First-principles data

compound  space group  system  theory  remark  heat of formation [eV/atom]  observed
Nb₄Ni₃P₈  P4̄m2  -  GGA-PBE  -  -0.65  -
Sr₃VRuO₇  I4mm  -  PBE+U  -  -2.68  -
PbZnSeTe  R3m  -  PET-OMat-S (machine-learned potential)  doubtful: it includes the strain energy of another functional's geometry  -0.32  -
SrTaNb₂O₆  Amm2  -  BLYP  doubtful: it includes the strain energy of another functional's geometry  -2.39  -
Li8MgMn3Ni4  P-43m  -  GGA-PBE  -  0.08  -
Nb₂Se₃  P2₁/m  -  GGA-PBE  -  -0.88  -
Al4TeSeS2  P3m1  P3m1 order with 0% unlike pairs  PBE+D3(BJ)  -  -0.64  -
Cd₄HfSnO₈  P2/m  -  AM05  doubtful: it includes the strain energy of another functional's geometry  -1.65  -
ordered Mn₃Sn₀.₅Ge₀.₅C  P4/mmm  -  PET-OMat-S (machine-learned potential)  -  -0.11  -
TiSTe  P3̄m1  -  PBE+D3(BJ)  -  -0.95  -
wurtzite beryllia  -  -  GGA-PBEsol  -  -2.85  formation enthalpy -145.7 kcal/mol (bromellite)
Ni₂HfSnO₆  R3  -  RPBE  -  -1.58  -
ordered Mg₃Sb₁.₅As₀.₅  R3̄m  -  LAK  doubtful: it includes the strain energy of another functional's geometry  -0.29  -
norsethite BaMgC₂O₆  R3̄m  -  GGA-PBEsol  -  -2.25  formation enthalpy -2351 kJ/mol (powder, 298.15 K, temperature dependence of the solubility product)
ordered W₀.₅Mo₀.₅Al₅  P312  -  GGA-PBEsol  doubtful: it includes the strain energy of another functional's geometry  -0.20  -
PtCuSn₂  P3̄m1  -  GGA-PBEsol  -  -0.35  -
TiTa₃C₄  P3m1  -  PET-OMat-S (machine-learned potential)  -  -0.15  -
MgCdO2  R-3m  -  r²SCAN  -  -2.09  -
beta-Si3N4  P63/m  started as P63  SevenNet-0 (machine-learned potential)  -  -1.15  formation enthalpy -828 kJ/mol (powder, 298.15 K, fluorine combustion calorimetry)
HfCrN₂  Pmm2  -  GGA-PBEsol  -  -1.08  -
PtSi (platinum silicide)  Fm3̄m  -  r²SCAN  -  -0.30  PtSi (Pnma): formation enthalpy -120 kJ/mol (298.15 K)
BiAsTe2  P3m1  -  PBE+D3(BJ)  -  -0.08  -
ordered Si₁.₅Ge₀.₅C  P3m1  -  LDA  doubtful: it includes the strain energy of another functional's geometry  0.05  -
InTaN₂F₂  P4̄m2  -  rev-vdW-DF2  doubtful: it includes the strain energy of another functional's geometry  -1.45  -
Al3Ga2PAs4  R3m  -  GGA-PBEsol  -  -0.41  -
MgGeO₂  P3m1  -  r²SCAN  doubtful: it includes the strain energy of another functional's geometry  -1.77  -
ordered AlAs₀.₇₅Sb₀.₂₅  Cm  -  PET-OMAD-S (machine-learned potential)  -  -0.33  -
WReS₃Te  P3m1  -  SevenNet-0 (machine-learned potential)  doubtful: it includes the strain energy of another functional's geometry  -0.36  -
breithauptite (nickel antimonide)  P6₃/mmc  -  GGA-PBE  doubtful: it includes the strain energy of another functional's geometry  -0.26  formation enthalpy -66.2 kJ/mol (NiAs type, 298 K)
ordered TiTaSi₁.₅Ge₀.₅  Pmm2  -  r²SCAN  -  -0.37  -
ordered CoGe₀.₅Si₀.₅  P4/mmm  -  MACE-MPA-0 (machine-learned potential)  -  -0.24  -
LaGeSn  I-4m2  -  MACE-MPA-0 (machine-learned potential)  -  -0.59  -